First-principles data

As measured, ZnCr2S4 (Fd-3m) has a = 9.983 Å (spinel). Calculations on spinel zinc thiochromite with PBE yield a lattice parameter along the a axis of 10.011 Å.
Calculations on EuWO4 (I41/a) (on the r2SCAN structure) with r2SCAN with independent particles and r2SCAN's gap (remark: at long wavelengths) yield a refractive index n of 3.27 and a birefringence Δn of 0.268.
Calculations on theta-copper dialuminide (I4/mcm) with vdW-DF3-opt2 yield a single-crystal elastic constant C33 of 191 GPa, a single-crystal elastic constant C44 of 23.5 GPa and a single-crystal elastic constant C66 of 46.4 GPa.
When SnGeS3 (P21/c) is measured, the band gap is 2.23 eV. Calculations on SnGeS3 (P21/c) with vdW-DF2 yield a theoretical minimum vertical gap between the valence and conduction bands of 1.47 eV.
With PBE+U, we obtain for FeSb2O4 (P42/mbc) a theoretical bandgap energy of 1.91 eV.
As measured, BeSiN2 (Pna21) has a = 4.977, b = 5.747, c = 4.674 Å (diffraction, on the paper's own axes). With vdW-DF-cx, we obtain for wurtzite-derived beryllium silicon nitride a lattice parameter along the a axis of 4.987 Å, a length of lattice vector b of 5.760 Å and a cell parameter along the c axis of 4.690 Å.
Experimentally, Mn3O4 (I41/amd) has a bulk modulus of 137 GPa (hausmannite, powder, isothermal, pressure derivative assumed 4, static compression). With PBE0, Reuss's bound, as under hydrostatic pressure, we obtain for Mn3O4 (I41/amd) a B0 of 137 GPa.
Measurements on BaCO3 (Pnma) find a volume of 15.19 Å³/atom (diffraction). With r2SCAN+D3, we obtain for orthorhombic barium carbonate (Pnma) a mean atomic volume of 15.1 Å³/atom.
Calculations on sulvanite Cu3NbS4 (P-43m) (on the r2SCAN structure) with B3LYP yield a theoretical minimum vertical gap between the valence and conduction bands of 3.50 eV.
With PBE, we obtain for filled skutterudite CeRu4P12 an E_form of -0.71 eV/atom.
Experimentally, YVO4 (I41/amd) has a refractive index of 2.1 (tetragonal, single crystal, average index) and a size of the birefringence of 0.2225 (single crystal, at 633 nm, 298 K). With RPBE, we obtain for YVO4 (I41/amd) (remark: of the electrons alone, at long wavelengths) a refractive index n of 2.03 and a birefringence Δn of 0.216.
In experiments on VOCl (Pmmn), the band gap is 2.0 eV. With HSE06, we obtain for VOCl (Pmmn) (on the r2SCAN+U+rVV10 structure) a theoretical minimum vertical gap between the valence and conduction bands of 3.12 eV.